r²SCAN+D3(BJ) run on IBr3 (P-1, No. 2), at 2 GPa finished: calculated minimum vertical band gap = 1.099 eV
PBEsol+D3(BJ) run on C20H20S2 (P-1, No. 2) finished: calculated minimum vertical band gap = 2.759 eV
HSE06 run on In4BPAs4 (Imm2, No. 44) finished: calculated minimum vertical band gap = 0.440 eV
HSE06 run on Ruddlesden–Popper K3Cd2F7 (I4/mmm, No. 139) finished: calculated minimum vertical band gap = 6.506 eV, median optical transition energy = 16.20 eV
HSE06@PBE run on Mg2SnSiN4 (I-4, No. 82), -1% uniaxial strain parallel to [001] finished: calculated minimum vertical band gap = 3.711 eV
LDA run on Rb2CdGeSe4 (I-4, No. 82) finished: calculated minimum vertical band gap = 1.387 eV
DD-r²SCANH run on epsilon-InSe finished: calculated minimum vertical band gap = 1.493 eV [observed: band gap 1.31 eV (4 K, near-band-edge photoluminescence peak)]
HSE06 run on MgBePbGeAs4 (C2, No. 5), at the lattice parameters of MgBeSnPbAs4 finished: calculated minimum vertical band gap = 0.595 eV
HSE06 run on Sn3O4 (P21/c, No. 14), -0.75% uniaxial strain parallel to [001] finished: calculated minimum vertical band gap = 2.765 eV
BEEF-vdW run on C11H17NO3 (P1, No. 1), at 4 GPa finished: calculated minimum vertical band gap = 4.391 eV
GW (G0W0@r²SCAN) run on In2Ga4SeS5 (Cm, No. 8) finished: calculated minimum vertical band gap = 2.280 eV
DD-RSH-CAM run on ilmenite-type MgGeO3 (R-3, No. 148) finished: calculated minimum vertical band gap = 7.894 eV [observed: MgGeO3 (Pbca): optical gap 5.68 eV (polycrystal, 295 K, diffuse reflectance)]
HSE06+D3 run on C2H12B2N2 (P21/c, No. 14), at 2 GPa finished: calculated minimum vertical band gap = 7.911 eV
HSE06 run on Ga3NAs2 (I-4m2), +1.6% biaxial strain in the (001) plane, other dimensions held finished: calculated minimum vertical band gap = 0.257 eV
evGW0@r²SCAN run on HfSeTe (I212121) finished: calculated minimum vertical band gap = 3.020 eV
r2SCAN run on brookite TiO2 finished: calculated minimum vertical band gap = 2.682 eV [observed: band gap 3.2 eV (brookite)]
M06-SX run on PbSn2Mg2Te5 (I4mm), +3% uniaxial strain along [110] finished: calculated minimum vertical band gap = 1.031 eV
B1WC run on Ag3CuTl4Te8 (P-4, No. 81) (remark: doubtful: the run may have ended in a false, metastable or unconverged electronic or spin state) finished: calculated minimum vertical band gap = 0.415 eV
r2SCAN run on Ca3VN3 (Cmcm) finished: calculated minimum vertical band gap = 1.252 eV
HSE06+D3(BJ) run on Cu4Sb4Se3STe4 (Pm, No. 6), -3% equibiaxial strain in (001), other strain components zero finished: calculated minimum vertical band gap = 1.027 eV
HSE06 run on AuInGeSe2S2 (C2, No. 5) finished: calculated minimum vertical band gap = 1.788 eV
GW (G0W0@r²SCAN) run on CsRb3Cd4O2Te4 (P1, No. 1) finished: calculated minimum vertical band gap = 2.563 eV
HISS run on Nb2Re2S7Te (Pm, No. 6), +0.5% uniaxial strain parallel to [010] finished: calculated minimum vertical band gap = 1.656 eV, directionally averaged hole effective mass (harmonic mean) = 4.612 m₀
GW (G0W0@r²SCAN) run on MgZnSSe (Pm, No. 6), +1.6% equibiaxial strain in (001), other strain components zero finished: calculated minimum vertical band gap = 3.545 eV